First-principles data

| Crystal | Space group | Case | Functional | Remark | Result | measured |
|---|---|---|---|---|---|---|
| Ga5AlN4P2 | P3m1 | -4.5% biaxial strain in the (0001) plane | PBE+D4 | - | density of states N(E) averaged over approximately E_F ± 0.4 eV 0.121 states/eV per atom | - |
| Mo5B2Si | I4/mcm | - | GGA-PBEsol | - | density of states N(E) averaged over approximately E_F ± 0.4 eV 0.625 states/eV per atom | - |
| rhombohedral ordered Ga4P2.5Sb0.5Bi | R3m, no. 160 | - | PW91 | - | density of states N(E) averaged over approximately E_F ± 0.4 eV 0.117 states/eV per atom | - |
| orthorhombic ordered NiGe0.5Si0.5 | Pmm2, no. 25 | +3% uniaxial strain along [100], other dimensions held | GGA-PBEsol | - | density of states N(E) averaged over approximately E_F ± 0.4 eV 0.302 states/eV per atom; strain energy 5.826 meV per atom; stress along the uniaxial loading direction (positive for tension) 5.008 GPa | - |
| monoclinic ordered TiGe0.25Si1.75 | C2, no. 5 | +3% uniaxial strain along [001] | r²SCAN | doubtful: the average over energy may be far from the value at the Fermi level itself, and can even change the other way | density of states N(E) averaged over approximately E_F ± 0.4 eV 0.333 states/eV per atom | - |
| trigonal ordered NbS0.25Se1.75 | P3m1, no. 156 | - | PBE+D3(BJ) | doubtful | density of states N(E) averaged over approximately E_F ± 0.4 eV 0.697 states/eV per atom | - |
| orthorhombic ordered Hf0.25Ti0.75Si2 | C222, no. 21 | - | LAK | - | density of states N(E) averaged over approximately E_F ± 0.4 eV 0.317 states/eV per atom | - |
| cubic iron thiochromite | Fd-3m, no. 227 | at 5 GPa | vdW-DF-cx | - | density of states N(E) averaged over approximately E_F ± 0.4 eV 0.504 states/eV per atom; spin polarization P close to the Fermi level 79.93 %; highest spin moment of any atom 2.869 μ_B | FeCr2S4 (Fd-3m) at ambient pressure: ordered moment 3.69 μB (for Fe, 4 K, neutron powder diffraction) |
| orthorhombic WTi3Te8 | Imm2, no. 44 | - | rev-vdW-DF2 | - | density of states N(E) averaged over approximately E_F ± 0.4 eV 0.709 states/eV per atom | - |
| trigonal ordered Si0.5Ge2.5C | P3m1, no. 156 | - | GFN1-xTB (tight binding) | - | density of states N(E) averaged over approximately E_F ± 0.4 eV 0.397 states/eV per atom | - |
| orthorhombic Co3NiSi8 | Cmmm, no. 65 | +2% uniaxial strain along [010], other dimensions held | GGA-PBEsol | - | density of states N(E) averaged over approximately E_F ± 0.4 eV 0.267 states/eV per atom; strain energy 3.827 meV per atom; stress along the uniaxial loading direction (positive for tension) 4.835 GPa | - |
| orthorhombic ThTiB4 | Cmmm, no. 65 | - | r²SCAN | - | density of states N(E) averaged over approximately E_F ± 0.4 eV 0.293 states/eV per atom | - |